First-principles data

## monoclinic Sn3N2P2 (#11), S dopant on a P site (S_P) (5-fold site), substitution level 1/8
GGA-PBEsol results
density of states within about 0.4 eV of the Fermi level: 0.129 states/eV per atom

## rhombohedral CdZnNBr(11-20) slab (#160), 5.2 Å thin film
SCAN results
calculated band gap: 0.86 eV

## face-centered cubic Ru(111) slab, 13.2 Å thin film
r²SCAN results
density of states within about 0.2 eV of the Fermi level: 1.279 states/eV per atom

## trigonal SnPb2SeTe2(10-10) slab (#164), 11.5 Å thin film
GGA-PBEsol results
mean distance to the nearest neighbour: 2.976 Å
distance between the film's outermost nuclei: 10.37 Å
shortest distance between two atoms: 2.860 Å

## Si2AsP, Ge dopant on an As site (Ge_As) (site 2 of 3) in a sheet, dopant: Ge, 16.7%
revPBE results
work function: 5.51 eV

## Ca3AsCl3 (Pm-3m), neutral Cl interstitial, 28-atom cell, from the pure elements
LDA results
formation energy: -0.87 eV

## orthorhombic Sb4S3Se3 (#26)
PBE+D3(BJ) results
volume: 24.7 Å³/atom

## monoclinic InGaScAlO6 (#8)
GGA-PBEsol results
static dielectric constant: 11.3

## trigonal Cd4SSeTe2 (#156), neutral Te vacancy (V_Te) (site 1 of 2), 32-atom simulation cell, with respect to the elemental phases
PBE+D3(BJ) results
remark: doubtful: it includes the strain energy of another functional's geometry
formation energy: 2.62 eV

## MnFeNi (P3m1)
MEAM (force field) results
volume: 11.7 Å³/atom

## monoclinic NbSe2Br2 (#12)
SCAN results
remark: doubtful: it includes the strain energy of another functional's geometry
formation energy: -0.93 eV/atom

## trigonal Te, neutral C in an interstitial position (C_i), 27-atom simulation cell, with respect to the elemental phases
PET-OMAD-S+D3(BJ) (machine-learned potential) results
remark: doubtful
formation energy: 3.67 eV

## monoclinic WMo3SeTe7 (#6), 2D form, 1L
vdW-DF-cx results
remark: doubtful: it includes the strain energy of another functional's geometry
formation energy: -0.13 eV/atom

## rhombohedral InGaSSe (#160)
LDA results
bulk modulus: 33 GPa

## cubic Ge3As4 (#215)
GGA-PBE results
volume: 24.0 Å³/atom

## monoclinic MoGeSi(110) slab (#12), 9.0 Å thin film
GGA-PBEsol results
surface energy: 2.14 J/m2

## alpha-quartz SiO2 (P3221), B substituting for Si, 1 in 9
GGA-PBEsol results
calculated widest gap near the Fermi level: 5.579 eV
calculated gap between filled and empty levels: 0.000 eV
lab value: undoped SiO2 (quartz, P3121): band gap 9.0 eV (approximate)

## Sr3SnTi2O9 (Cmmm)
MACE-MPA-0+D3(BJ) (machine-learned potential) results
formation energy: -3.08 eV/atom

## monoclinic InAl2AsBi2(010) slab (#8), 8.9 Å thin film
GGA-PBEsol results
remark: doubtful: it includes the strain energy of another functional's geometry
surface energy: 0.47 J/m2

## orthorhombic Hf2TiVO8 (#21)
LDA results
remark: doubtful
density of states within about 0.4 eV of the Fermi level: 0.276 states/eV per atom
spin polarisation near the Fermi level: 85.53 %

## orthorhombic ZrGeO4(010) slab (#65), 10.0 Å thin film
GGA-PBEsol results
ionization potential: 6.96 eV

## triclinic Sn6Ge3Si5 (#1), Bi dopant on a Sn site (Bi_Sn) (site 5 of 6), substitution level 1/12
GGA-PBEsol results
remark: doubtful: it includes the strain energy of another functional's geometry
substitution energy: 0.58 eV

## orthorhombic Ti2VCN2(010) slab (#71), 6.2 Å thin film
GGA-PBEsol results
density of states within about 0.2 eV of the Fermi level: 0.422 states/eV per atom

## demicheleite-(I) (BiSI) (#62), (010) facet, 8.3 Å thin film
PBE+D3 results
electron affinity: 3.66 eV
lab value: BiSI (Pnma): electron affinity 4.3 eV (film, nanostructure, UPS ionisation energy minus optical gap)